{"formula": "ordered Cu₂GeTe₀.₅S₀.₅Se₂", "sg": "Cm", "case": "1/1 superlattice", "xc": "r2SCAN meta-GGA", "ΔHf [eV per atom]": -0.26}
{"formula": "HfTaO₄", "sg": "P2/m", "xc": "RPA@r2SCAN", "ΔHf [eV per atom]": -2.88}
{"formula": "Mg4Co2Zn3Cd3", "sg": "R-3m", "case": "1 + 1 superlattice", "xc": "MACE-MPA-0 (machine-learned potential)", "ΔHf [eV per atom]": 0.00}
{"formula": "UAuSn", "sg": "P6₃/mmc", "xc": "HSE06 hybrid DFT", "remark": "doubtful: it includes the strain energy of another functional's geometry", "ΔHf [eV per atom]": -0.46}
{"formula": "BaFeCoP₂", "sg": "I-4m2", "xc": "HSE06 hybrid DFT", "ΔHf [eV per atom]": -0.54}
{"formula": "ordered NiZr₀.₅Ti₀.₅", "sg": "P-1", "case": "4/4 superlattice", "xc": "optB88-vdW", "remark": "doubtful: it includes the strain energy of another functional's geometry", "ΔHf [eV per atom]": -0.44}
{"formula": "Heusler Co2MnSi", "sg": "Fm-3m", "xc": "DFT-LDA", "remark": "doubtful: it includes the strain energy of another functional's geometry", "ΔHf [eV per atom]": -0.40, "lab value": "formation enthalpy -169 kJ/mol (at 298 K, by direct synthesis calorimetry)"}
{"formula": "Nb3Zn", "sg": "Pm-3n", "xc": "MS-B86bl", "remark": "doubtful: it includes the strain energy of another functional's geometry", "ΔHf [eV per atom]": 0.00}
{"formula": "Ta5VPdAu", "sg": "Pmm2", "case": "1 + 1 superlattice", "xc": "r2SCAN meta-GGA", "ΔHf [eV per atom]": -0.11}
{"formula": "AlGaTeSSe", "sg": "Pc", "case": "2/2 superlattice", "xc": "DFT (PBEsol)", "ΔHf [eV per atom]": -0.60}
{"formula": "Nb5Pd", "sg": "P4/mmm", "xc": "AM05", "ΔHf [eV per atom]": -0.07}
{"formula": "Hf₃Sn", "sg": "Pm-3n", "xc": "r2SCAN+D3(BJ)-ATM", "ΔHf [eV per atom]": -0.26}